Crystal, Space group, Case, Functional, Remark, Result, measured
Ba4Nb2O9, P6_3/m, -, LC-ωPBE, -, computed band gap E_g 10.73 eV, -
W2Ru5, R-3m, +2.4% biaxial strain parallel to (0001), PET-OMat-S (machine-learned potential), -, volume per atom 15.0 Å³ per atom, -
Ti3Ni2Cu, P-3m1, -, DFT-LDA, doubtful: it includes the strain energy of another functional's geometry, enthalpy of formation -0.26 eV atom⁻¹, -
MgHg5S2Te4, P3m1, -, HSE, -, computed band gap E_g 0.00 eV, -
Ba2MgSe2F2, P-4m2, -, GGA-PBEsol, -, bulk modulus B 49 GPa, -
NbNi2Zn3, P4/mmm, -, HISS, -, computed band gap E_g 0.00 eV, -
KAgCl3, R-3c, -0.8% biaxial strain parallel to (0001), r²SCAN, -, volume per atom 25.4 Å³ per atom, -
ε-Bi2O3, -, -, GGA-PBEsol, -, volume per atom 17.5 Å³ per atom, "volume 17.62 Å³/atom (293 K, diffraction)"
Ir3Si2, P-3m1, +2% biaxial strain parallel to (0001), GGA-PBEsol, -, "near-Fermi-level density of states (DOS, window half-width ≈ 0.2 eV) 0.204 states/eV per atom; energy relative to the unstrained structure 12.48 meV/atom; mean in-plane normal stress in the tension-positive convention 7.283 GPa", -
MoTa2Se4, C2/m, -, PET-OMat-S (machine-learned potential), -, bulk modulus B 98 GPa, -
β-CrPO4, Cmcm, AFM stacking of FM (001) layers, GGA-PBEsol, -, largest on-site spin moment 2.746 μ_B; ΔE vs. ferromagnetic start -29.17 meV per Cr atom, "CrPO4 (β, CrVO4 type, Cmcm): ordered moment 2.5 μB (for Cr, neutron diffraction)"
La3SeO3, R-3, -, GGA-PBEsol, -, volume per atom 21.2 Å³ per atom, -
Cd2Zn2SSe3, P3m1, -, GGA-PBEsol, -, elastic stiffness constant C13 40.82 GPa; elastic stiffness constant C33 110.2 GPa; elastic stiffness constant C44 16.33 GPa; Poisson's ratio (Voigt–Reuss–Hill average) 0.348; longitudinal wave velocity of the polycrystalline aggregate 4.035 km/s; isotropic aggregate V_S 1.947 km/s, -
SiSe2, C2/c, -, r²SCAN, -, volume per atom 26.1 Å³ per atom, SiSe2 (Ibam): volume 28.28 Å³/atom (diffraction)
Al4CO4, Cmc2_1, +2% biaxial strain parallel to (001), LAK, -, electron effective mass 0.39 m₀, -
RbInAsH, P63mc, -, vdW-DF3-opt1, -, elastic stiffness constant C33 36.25 GPa; elastic stiffness constant C44 20.64 GPa; Poisson's ratio (Voigt–Reuss–Hill average) 0.239; longitudinal wave velocity of the polycrystalline aggregate 3.514 km/s; isotropic aggregate V_S 2.058 km/s; Debye characteristic temperature from elastic data 230.2 K, -
C18H18Cl2N2O2, P-1, "(010) in-plane biaxial strain of -3%, no out-of-plane cell relaxation", r2SCAN+rVV10, -, electron effective mass 2.56 m₀, -
Al7As4Sb3, R3, -, rVV10, -, computed band gap E_g 1.20 eV, "Al7As4Sb3 (alloy, F-43m): band gap 1.64 eV (film, photocurrent spectrum)"
RuCo3Ag, R3m, -, PET-OMat-S (machine-learned potential), -, elastic stiffness constant C44 53.50 GPa; Poisson's ratio (Voigt–Reuss–Hill average) 0.314; longitudinal wave velocity of the polycrystalline aggregate 5.256 km/s; isotropic aggregate V_S 2.737 km/s; Debye characteristic temperature from elastic data 387.9 K, -
MgAuZn2Ge, I4mm, -, PET-OMat-S (machine-learned potential), -, volume per atom 18.3 Å³ per atom, -
TaCdI4, C2/m, -, rev-vdW-DF2, "doubtful: a missing or small moment may come from starting with too little spin, or none", "near-Fermi-level density of states (DOS, window half-width ≈ 0.2 eV) 0.580 states/eV per atom", -
B4P2NSb, P3m1, -, PET-OMAD-S (machine-learned potential), -, volume per atom 11.7 Å³ per atom, -
WSe2, P-6m2, -, AK13, -, computed direct band gap 1.701 eV, WSe2 (P63/mmc): smallest direct gap 1.62 eV (spectroscopic ellipsometry)
MgAg2SiTeSe3, Cm, "Cm ordering, 67% unlike pairs", r²SCAN, -, volume per atom 26.5 Å³ per atom, -
SnCd5SeTe5, Cm, -, GGA-PBEsol, -, "near-Fermi-level density of states (DOS, window half-width ≈ 0.4 eV) 0.286 states/eV per atom", -
Sn2TiTe2Se4, C2/m, -3% biaxial strain in the (001) plane, rev-vdW-DF2, doubtful: it relaxed to a cell whose proportions differ from the given one's by over 8%, volume per atom 26.4 Å³ per atom, -
AuAlSe2, R-3m, -, r2SCAN+SOC, -, computed band gap E_g 1.48 eV, -
Ba2TaPt4Si3, P-4m2, -, r²SCAN, -, crystallographic density D_x 10.90 g/cc; avg. NN distance r_NN 2.712 Å; lattice constant a 4.438 Å; c-axis lattice parameter 10.21 Å; average distance from the Ba site to its 16 nearest neighbors 3.387 Å, -
Pb6S3SeTe2, Cm, -, HSE, -, computed band gap E_g 1.13 eV, -
1T-PtS2, P-3m1, +3% biaxial strain in the (10-10) plane, DSH, -, computed band gap E_g 1.19 eV, "unstrained PtS2 (P-3m1): band gap 0.7 eV (powder, quoted from Hulliger)"
NaScSn2O6, R3, -, DD-r2SCANH, -, computed band gap E_g 4.88 eV, -
MnFe3Ge4, R3, -, r²SCAN, -, "near-Fermi-level density of states (DOS, window half-width ≈ 0.2 eV) 0.648 states/eV per atom; spin polarization ratio near the Fermi energy -41.18 %; largest on-site spin moment 2.686 μ_B", -